Calculations on PbNdZnTaO6 (F-43m, #216) (at 20 GPa) with B3LYP yield a net magnetization of 0.30 μB/atom.

With LAK, we obtain for Cu2HfVO4 (P4/mmm) (on the lattice of Li2HfVO4) a net magnetization of 0.32 μB/atom.

With DFT (PBE), we obtain for YFe5 (P6/mmm, #191) (-3% biaxial strain in the (0001) plane, other dimensions held) a net magnetization of 1.45 μB/atom.

Calculations on CrCl2 (Pnn2, #34) with PBE0 yield a net magnetization of 0.00 μB/atom.

With DFT (PBE), we obtain for Mg7MnAs4 (P-42m, #111) a net magnetization of 0.26 μB/atom.

Calculations on Cs2MoZnF6 (Fm-3m) with DFT-LDA yield a net magnetization of 0.20 μB/atom.

Calculations on Nb3VSe8 (P3m1, #156) (+1.12% shear strain between [0001] and [1-100]) with PBE+D3(BJ) yield a net magnetization of 0.09 μB/atom.

Calculations on SrFeSnBi (I4/mmm) with r2SCAN meta-GGA yield a net magnetization of 0.00 μB/atom.

Calculations on NiPt (P-6m2, #187) (+1.2% uniaxial strain along [0001]) with r2SCAN meta-GGA yield a net magnetization of 0.58 μB/atom. In experiments on unstrained Ni0.5Pt0.5 (alloy, Fm-3m), the saturation moment per atom is 0.22 μB (average moment per atom).

With r2SCAN meta-GGA, we obtain for CrMn3Ge4 (R3, #146) (-3.6% uniaxial strain along [0001]) a net magnetization of 1.12 μB/atom.

With PBE+U, we obtain for Ba2NiAs2O8 (C2/m) a net magnetization of 0.15 μB/atom.

With DFT (PBE), we obtain for ScBiMn2O6 (R3, #146) (+3.6% uniaxial strain along [0001]) a net magnetization of 0.80 μB/atom.

Calculations on Zr2FeBiTe2 (P-4m2) (-3% biaxial strain in the (001) plane) with DFT (PBEsol) yield a net magnetization of 0.34 μB/atom.

Calculations on NiFeSeTe (Pmm2) with rev-vdW-DF2 yield a net magnetization of 0.38 μB/atom.

Calculations on KMoAsCl2 (P-6m2) with r2SCAN meta-GGA yield a net magnetization of 0.27 μB/atom.

With RPBE, we obtain for FeCoNi (P3m1) a net magnetization of 1.63 μB/atom. As measured, Fe0.3333Co0.3333Ni0.3333 (alloy, Fm-3m) has a saturation moment per atom of 1.7 μB (5 K, SQUID magnetometry).